First-principles data

Q: What does r2SCAN+D3(BJ) give for Nb2SSe3 (P3m1) (remark: without LO-TO splitting)?
A: The highest zone-center phonon frequency is 368 cm-1.

Task: estimate the DFT (PBEsol) result for zinc-blende gallium nitride (F-43m) (-1.5% uniaxial strain parallel to [111]).
Answer: volume 11.3 Å³/atom
Measurements on unstrained GaN (P63mc) find a volume of 11.52 Å³/atom (diffraction).

Q: What does DFT (PBEsol) give for RbScO2 (P6_3/mmc)?
A: The volume is 16.3 Å³/atom.
Experiment gives RbScO2 (P63/mmc) a volume of 14.63 Å³/atom (diffraction).

Task: estimate the HSE06+D3(BJ) result for Nb2CSeTe (Cm).
Answer: density of states within about 0.4 eV of the Fermi level 0.164 states/eV per atom

Task: estimate the OFR2 result for Zn2SnSe4 (I-4) (at 1.5 GPa).
Answer: calculated band gap 1.03 eV

Task: estimate the DFT-LDA result for WV4Hf (F-43m) (keeping the TiV4W lattice).
Answer: density of states within about 0.2 eV of the Fermi level 1.437 states/eV per atom

Q: What does PET-MAD-S 1.6 (machine-learned potential) give for Hg3MgTe4 (P-4m2)?
A: The formation energy is -0.43 eV/atom.

Q: What does MACE-MPA-0 (machine-learned potential) give for BaSrAg2Ga2 (P-3m1)?
A: The bulk modulus is 32 GPa.

Task: estimate the PET-MAD-S 1.6 (machine-learned potential) result for PbHgCu2S4 (I-42m).
Answer: shear modulus (Hill average) 20.72 GPa, Young's modulus (Hill average) 56.17 GPa, elastic constant C11 79.82 GPa, elastic constant C12 56.26 GPa, elastic constant C13 57.47 GPa and elastic constant C33 82.43 GPa

Task: estimate the DFT (PBEsol) result for AlInPAs (R3m).
Answer: volume 24.1 Å³/atom

Task: estimate the DFT (PBEsol) result for Mg3Hf2TiIr3Al3 (Imm2) (+1.5% biaxial strain in the (001) plane).
Answer: energy relative to the unstrained cell 3.459 meV/atom and mean in-plane stress, positive in tension 2.357 GPa

Q: What does r2SCAN-L give for BSb (P63mc)?
A: The volume is 18.1 Å³/atom.

Q: What does MACE-MPA-0 (machine-learned potential) give for Ba4SeTe3 (Pmmm)?
A: The lowest optical phonon at the zone centre (negative if imaginary) is 41.01 cm⁻¹.

Task: estimate the QSGW result for wurtzite gallium phosphide (P6_3mc) (biaxial ε∥ = -2.25%, (11-20) plane).
Answer: calculated smallest direct gap 2.391 eV
In experiments on GaP (P63mc), the band gap is 2.19 eV (nanostructure, film, 10 K, photoluminescence excitation).

Q: What does DFT (PBEsol) give for gallium oxide (Ga2O3) (Pbcn)?
A: The lowest optical phonon at the zone centre (negative if imaginary) is 135.0 cm⁻¹.

Q: What does DFT (r2SCAN) give for HfZrCo2As2 (P-4m2) (on the lattice of HfZrIr2As2)?
A: The lowest optical phonon at the zone centre (negative if imaginary) is 99.68 cm⁻¹.